Simulation summary

HSE06 predicts that Cd₃BeSeTe₃ (No. 160) has a volume per atom of 30.4 Å³ per atom.
BEEF-vdW gives Li₃Ga (No. 225) (pressure: 3 GPa) a volume per atom of 14.5 Å³ per atom.
Experimentally, unstrained WS2 (R3m) has a volume of 17.74 Å³/atom (diffraction). GFN1-xTB (tight binding) predicts that 3R-tungsten disulfide (No. 160) (+3.6% [11-20] uniaxial strain) (remark: doubtful: it relaxed to a cell whose proportions differ from the given one's by over 8%) has a volume per atom of 17.3 Å³ per atom.
r²SCAN+rVV10 predicts that BaHSCl (No. 186) has a volume per atom of 24.7 Å³ per atom.
rev-vdW-DF2 gives SrAlSn₃ (No. 107) (remark: doubtful: this method may have relaxed the cell to another structure than the given one) a volume per atom of 29.8 Å³ per atom.
r²SCAN predicts that Sr₄S₃O (No. 12) has a volume per atom of 24.8 Å³ per atom.
PET-OMat-S (machine-learned potential) predicts that CaYRu2Si2 (P4mm) has a volume per atom of 19.8 Å³ per atom.
BEEF-vdW gives Sr₂SbCl (No. 166) a volume per atom of 36.4 Å³ per atom.